Calculated properties

According to GGA-PBEsol, CaMoO3 [Pnma] has a bulk modulus of 188 GPa.
At the r²SCAN level, Rb2TeO3 [C2/m] shows a depth of the self-trapped electron's level of 1.71 eV, an electron self-trapping energy of 0.62 eV and a depth of the level of an electron self-trapped on Te of 1.71 eV.
When HoVO3 (Pnma) is measured, the volume is 11.35 Å³/atom (diffraction). At the r2SCAN+rVV10 level, perovskite HoVO3 shows a volume of 11.0 Å³/atom.
According to derived from HSE06, and from the study of doping limits (r2SCAN, against HSE06's band edges), tetragonal CuIn2AsS2 [No. 119] has a span between the two doping limits of 0.90 eV.
According to r²SCAN, tetragonal PbSc2O2 [No. 139] has a bulk modulus of 75 GPa.
According to r²SCAN, trigonal TbHf15Ti16Al16 [No. 164] (remark: 4f moments left out) has a magnetic moment of 0.00 μB/atom.
At the RPBE level, the (100) surface of monoclinic K7Al2Sb5 [No. 11] (remark: relaxed again to an a axis 6% longer than its try's) shows an adsorption energy of C by RPBE of 4.33 eV.
At the r²SCAN level, rhombohedral SnVO2 [No. 166] (remark: the magnetic order is undecided) shows a magnetic moment of 0.00 μB/atom.
At the HSEsol level, HoAg16In15Se16S16 [C2] shows a volume of 25.6 Å³/atom.
According to HSE, Ca4ZrTi3O12 [P-1] has a magnetic moment of 0.00 μB/atom.
According to r2SCAN+rVV10, hexagonal La3NbO4Br6 [No. 176] has a density of 5.53 g/cm³, an energy above competing phases of -8 meV/atom and a cohesive energy of 5.65 eV/atom.
At the derived from HSE06, and from the study of doping limits (r2SCAN, against HSE06's band edges) level, monoclinic Cd2Sn2Sb3P [No. 5] shows a span between the two doping limits of 0.94 eV.